Calculated properties

Formula & Space group & System & Theory & Remark & Result & experimental value \\
\hline
FeNi$_{2}$S$_{4}$ & C2/m, #12 & - & SevenNet-0 (machine-learned potential) & doubtful: it relaxed to a cell whose proportions differ from the given one's by over 8% & minimum optical phonon frequency ω$_{min}$ at the Γ point (imaginary modes negative) 62.91 cm⁻¹ & - \\
HfSi & P6$_{3}$/mmc, #194 & - & DFT (r2SCAN) & - & volume per atom 24 Å³ per atom & HfSi (Pnma): volume 16.97 Å³/atom (diffraction) \\
CsRbHOCl & P1, #1 & (001) biaxial strain, ε = -0.75% & evGW0@r²SCAN & - & calculated bandgap 6.0 eV & - \\
AgIn$_{2}$Sn$_{2}$ & Fmm2, #42 & - & DFT (PBEsol) & - & volume per atom 24 Å³ per atom & - \\
CrS & P6$_{3}$/mmc, #194 & - & DFT (r2SCAN) & not the ground state; without LO-TO splitting & ω$_{max}$(Γ) 275 cm⁻¹ & - \\
ordered Cd$_{0.75}$Zn$_{0.25}$Te & I-42m, #121 & - & Stillinger-Weber (force field) & without LO-TO splitting & ω$_{max}$(Γ) 252 cm⁻¹ & - \\
Sc2NiZn & Amm2 & - & SevenNet-l3i5 (machine-learned potential) & - & minimum optical phonon frequency ω$_{min}$ at the Γ point (imaginary modes negative) 91.68 cm⁻¹ & - \\
CaInO$_{2}$Cl & C2/m, #12 & - & MACE-MPA-0 (machine-learned potential) & - & minimum optical phonon frequency ω$_{min}$ at the Γ point (imaginary modes negative) 80.54 cm⁻¹ & - \\
TaVNbRu & P4mm, #99 & - & optB88-vdW & - & electronic density of states near the Fermi level (within about 0.2 eV) 0.716 states/eV per atom; average Fermi velocity 3.882 10⁵ m/s & - \\
CuSiSO2 & Pmc21 & at 4 GPa & rVV10 & - & minimum optical phonon frequency ω$_{min}$ at the Γ point (imaginary modes negative) 71.77 cm⁻¹ & - \\
NiAs-type CrTe & P6$_{3}$/mmc, #194 & - & DFT (r2SCAN) & - & density 6.279 g/cc; average nearest-neighbour interatomic distance 2.876 angstrom; a-axis lattice constant 4.127 angstrom; lattice parameter c 6.439 angstrom; average of the 6 shortest interatomic distances from the Te site 2.876 angstrom & a = 3.998, c = 6.254 Å (NiAs type) \\
SrAg$_{2}$SnSi & I4mm, #107 & - & DFT (r2SCAN) & - & volume per atom 23 Å³ per atom & - \\